Calculated properties

Crystal	Space group	System	Theory	Remark	Result	observed
ZnTa2O6	Imm2, no. 44	-	DD-RSH-CAM	-	calculated electronic band gap 5.51 eV	ZnTa2O6 (Pbcn): band gap = 4.36 eV
GeSiC	P3m1, no. 156	external pressure of 6 GPa	GFN1-xTB (tight binding)	without LO-TO splitting	maximum zone-center phonon frequency (no LO-TO splitting) 694 1/cm	-
LaCuGa	Imm2, no. 44	-	r²SCAN	-	volume per atom 21.4 Å³ per atom	-
MnO	P42/mmc, no. 131	-	HSE	not the ground state; doubtful	lowest optical-branch frequency at the BZ center (negative for an imaginary mode) 80.54 1/cm	-
Ge3SnSeTe3	P4/mmm, no. 123	-	PET-OMAD-S (machine-learned potential)	-	lowest optical-branch frequency at the BZ center (negative for an imaginary mode) -106.6 1/cm	-
W2Ni6Mg3Zn	I4mm, no. 107	-	MACE-MPA-0 (machine-learned potential)	-	aggregate shear-wave velocity VS 2.541 km/s; θD from elastic constants 354.7 K	-
CsNa2BiBr6	R3	+2.4% biaxial strain in the (0001) plane	r²SCAN	-	volume per atom 36.4 Å³ per atom	-
MgAuZn2	I4/mmm, no. 139	-	PET-MAD-S 1.6 (machine-learned potential)	-	elastic stiffness c44 26.86 GPa; isotropic Poisson ratio (VRH) 0.370; aggregate compressional wave velocity VP 3.455 km/s; aggregate shear-wave velocity VS 1.567 km/s; θD from elastic constants 209.6 K	-
MgSbO3	R-3	-	r²SCAN	-	lowest optical-branch frequency at the BZ center (negative for an imaginary mode) 113.6 1/cm; ⟨ε∞⟩ 4.777; orientationally averaged refractive index in the long-wavelength limit 2.186; birefringence n∥ − n⊥ relative to the optic axis -0.070	-
BaSrSeSO8	P3m1, no. 156	+0.5% biaxial strain parallel to (10-10)	r²SCAN	-	cell parameter along the c axis 8.076 Å; ρ 3.586 g cm⁻³; average distance from each atom to its closest neighbor 1.740 Å; d_min(Se–first shell) 1.639 Å; maximum distance from Se to its first-shell neighbors 1.641 Å; lattice strain Δd/d0 of the (10-10) planes -0.490 %	-
Ba2GaSn	Amm2	-	SevenNet-l3i5 (machine-learned potential)	-	volume per atom 38.6 Å³ per atom	-
In4PN2Sb	P-4m2, no. 115	-	optB88-vdW	-	density of states within about 0.2 eV of the Fermi energy 0.266 states/eV per atom	-
LiInGeF6	P312, no. 149	-	r²SCAN	-	me* 0.82 mₑ	-
AgIrS2	P-3m1, no. 164	-	GAM	-	volume per atom 18.6 Å³ per atom	-
γ-GaSe	-	uniaxial strain ε = +0.8% along [1-100]	GLLB-SC	-	calculated electronic band gap 1.74 eV	unstrained GaSe (R3m): band gap = 2.0 eV
B19 MoPt	-	uniaxial strain ε = +0.5% along [001]	HSE	without LO-TO splitting	maximum zone-center phonon frequency (no LO-TO splitting) 227 1/cm	-
Zr2Cu3Ga	R-3m, no. 166	-	PET-OMat-S (machine-learned potential)	without LO-TO splitting	maximum zone-center phonon frequency (no LO-TO splitting) 271 1/cm	-
RbFe2As2	I4/mmm, no. 139	-	GGA-PBEsol	-	density of states within about 0.4 eV of the Fermi energy 0.776 states/eV per atom; spin polarization ratio near the Fermi energy -55.18 %; highest zone-center phonon frequency of the computed cell 321.2 1/cm; maximum local spin moment 0.858 μ_B	-
RuRhAu2	F222, no. 22	-	HSE	-	volume per atom 15.3 Å³ per atom	-
CdZn3Hg2S5Se	Cm, no. 8	biaxially strained by +3.6% in the (001) plane, cell otherwise fixed	r²SCAN	without LO-TO splitting	maximum zone-center phonon frequency (no LO-TO splitting) 292 1/cm	-
La3As2S	Immm, no. 71	-	GGA-PBEsol	-	ΔHf -1.80 eV atom⁻¹	-
Ba2TiTaO6	Fm-3m, no. 225	-	HSE	-	density of states within about 0.2 eV of the Fermi energy 0.193 states/eV per atom; Voigt–Reuss–Hill shear modulus 105.9 GPa; Hill-averaged Young's modulus 266.4 GPa; elastic stiffness c11 324.1 GPa; elastic stiffness c12 112.7 GPa; elastic stiffness c44 106.0 GPa	-
LaMn2Ga2	I4/mmm, no. 139	-	GGA-PBEsol	not the ground state	volume per atom 18.2 Å³ per atom	-
Mg2SiO4	P-3m1, no. 164	-	r2SCAN+D4	-	⟨ε∞⟩ 2.708; orientationally averaged refractive index in the long-wavelength limit 1.646; birefringence n∥ − n⊥ relative to the optic axis 0.025	Mg2SiO4 (forsterite): refractive index = 1.67 (at 589 nm, single value for birefringent crystal); Mg2SiO4 (forsterite, Pnma): size of the birefringence = 0.035 (at 589 nm, gamma minus alpha)